DFT results

Task: estimate the r2SCAN+U result for AsCu₅O₁₀V (#14) (remark: the magnetic order is undecided).
Answer: highest magnetic moment on any atom 0.71 μ_B, magnetisation μ0M 0.06 T and magnetic energy difference ΔE = E_other − EFM (lowest-energy other order) -8 meV per magnetic atom

Task: estimate the r2SCAN meta-GGA result for La4Au3Ge (Pmm2) (remark: the magnetic order is undecided).
Answer: highest magnetic moment on any atom 0.05 μ_B, magnetisation μ0M 0.02 T, magnitude of the spin polarization at the Fermi level 2 % and magnetic energy difference ΔE = E_other − EFM (lowest-energy other order) 1 meV per magnetic atom

Q: What does HSE06 hybrid DFT give for ferrous oxide (#15)?
A: The highest magnetic moment on any atom is 3.39 μ_B, the magnetisation μ0M is 0.00 T and the magnetic energy difference ΔE = E_other − EFM (lowest-energy other order) is -47 meV per magnetic atom.
Experiment gives FeO (Fm-3m) an ordered moment of 4.03 μB (for Fe, for the composition Fe₀.₉₉O, at 8 K, by neutron diffraction, on a powder).

Q: What does r2SCAN meta-GGA give for ScNi₆Ge₄ (scandium nickel germanide) (#166) (remark: the magnetic order is undecided)?
A: The highest magnetic moment on any atom is 0.14 μ_B, the magnetisation μ0M is 0.08 T, the magnitude of the spin polarization at the Fermi level is 6 % and the magnetic energy difference ΔE = E_other − EFM (lowest-energy other order) is 0.0 meV per magnetic atom.